DFT results

| Crystal | Symmetry | System | Method | Remark | Average volume per atom [Å³/atom] | measured |
|---|---|---|---|---|---|---|
| MgAg2MnO4 | #10 | -1.5% (001) biaxial strain | DFT-r2SCAN | - | 12 | - |
| V2MoO8 | #35 | +2% (010) biaxial strain | PET-OMAD-S (machine-learned potential) | - | 13 | unstrained V2MoO8 (Cmm2): volume 13.18 Å³/atom (diffraction) |
| MgCd4S3Te2 | #160 | [0001] axis strained uniaxially by +1.5% | DFT-PBEsol | - | 28 | - |
| Ni6CuAgGa4 | #139 | +3% (100) biaxial strain | PET-MAD-S 1.6 (machine-learned potential) | - | 13 | - |
| SeO2Cl2 | Fdd2 | at 4 GPa | BLYP+D3(BJ) | doubtful: it relaxed to a cell whose proportions differ from the given one's by over 8% | 19 | - |
| Cs2AgAuS2 | #187 | - | LDA+SOC | - | 27 | - |
| BaPb4S5 | #71 | - | DFT-PBEsol | - | 27 | - |
| CdHgSSe | #156 | - | DFT-r2SCAN | - | 28 | - |
| Ti6C3N2 | #12 | -3% (010) biaxial strain | DFT-r2SCAN | - | 10 | - |
| TiPd6Bi | P4/mmm | - | DFT-r2SCAN | - | 16 | - |
| Sc2FeCo3 | R-3m | - | MACE-MPA-0 (machine-learned potential) | - | 14 | - |
| Co2AgNi5 | #3 | -0.75% (001) biaxial strain | DFT-r2SCAN | - | 11 | - |
| Zn5In2O8 | I-4m2 | - | DFT-HSE06 | - | 14 | - |
| RuBi4I2 | I4/m | - | r2SCAN+D3(BJ) | - | 34 | - |
| MgBe2Zn2S5 | #160 | R3m-type order, 10% pairs of dissimilar atoms | DFT-r2SCAN | - | 18 | - |
| CsNa2TaSe4 | #121 | - | DFT-HSE06 | - | 34 | - |
| IrNi3Cu4 | I4/mmm | at 15 GPa | DFT-PBEsol | - | 11 | - |
| Ta2O5 | #55 | - | PET-MAD-S 1.6 (machine-learned potential) | - | 18 | Ta2O5 (Pmmm): volume 12.73 Å³/atom (diffraction) |
| hexagonal CsMgCl3 | #194 | - | DFT-PBEsol | - | 28 | - |
| Ba2Al3GaSe8 | #6 | - | DFT-r2SCAN | - | 29 | - |
| β-BiFeO3 | - | - | DFT-r2SCAN | not the ground state | 12 | BiFeO3 (R3c): volume 12.40 Å³/atom (10 K, diffraction) |
| XeC2O4F2 | #12 | at 1 GPa | HSE06+D3(BJ) | - | 16 | - |
| C20H18 | #5 | at 4.5 GPa | PET-MAD-S 1.6+D3(BJ) (machine-learned potential) | - | 7 | C20H18 (C2) at ambient pressure: volume 9.16 Å³/atom (130 K, diffraction) |
| PbF4 | #15 | - | PET-OMAD-S+D3(BJ) (machine-learned potential) | - | 13 | PbF4 (I4/mmm): volume 14.48 Å³/atom (diffraction) |